First-principles data

## Ba₂Na₂CS [P6̄m2]
WC results
remark: doubtful: it includes the strain energy of another functional's geometry
formation energy from the elements: -0.13 eV/atom

## niobium tungsten sulfide NbWS₄ [Cm]
RPBE results
remark: doubtful: it includes the strain energy of another functional's geometry
formation energy from the elements: -0.82 eV/atom

## VNbCN [P3m1]
r2SCAN results
formation energy from the elements: -0.88 eV/atom

## low cristobalite (silica)
PBE+D3 results
formation energy from the elements: -2.77 eV/atom
experimental value: formation enthalpy -3.14 eV/atom (α-cristobalite, 298 K)

## BiSb3S6 [R3m]
LDA results
formation energy from the elements: -0.32 eV/atom

## HfSiO4 [F-43m]
PBEsol results
formation energy from the elements: -2.98 eV/atom
experimental value: HfSiO4 (I41/amd): formation enthalpy -2050 kJ/mol, or -3.542 eV/atom (powder, 298 K, drop solution calorimetry)

## In2GaP2Sb [Imm2]
LDA results
formation energy from the elements: -0.21 eV/atom

## In₂NP [P3m1]
PET-OMAD-S (machine-learned potential) results
formation energy from the elements: 0.06 eV/atom

## hexagonal Ni₂In [P6₃/mmc]
LDA results
remark: doubtful: it includes the strain energy of another functional's geometry
formation energy from the elements: -0.04 eV/atom

## Li3PS4 [Pmn21]
PBEsol results
formation energy from the elements: -0.96 eV/atom

## cubic perovskite BaGeO3 [Pm-3m], started as Pm-3m
WC results
formation energy from the elements: -2.27 eV/atom

## Ni-Au-Sn compound NiAuSn₈ [C222]
PBEsol results
formation energy from the elements: -0.15 eV/atom

## LiAlS2 [P3m1]
WC results
formation energy from the elements: -1.15 eV/atom

## chalcopyrite BeSnP₂
optB86b-vdW results
remark: doubtful: it includes the strain energy of another functional's geometry
formation energy from the elements: -0.26 eV/atom

## Ru-Ni compound RuNi [P4/mmm]
PW91 results
formation energy from the elements: 0.15 eV/atom

## ordered MoS₀.₂₅Se₁.₂₅Te₀.₅ [Pm]
LDA results
remark: doubtful: it includes the strain energy of another functional's geometry
formation energy from the elements: -0.58 eV/atom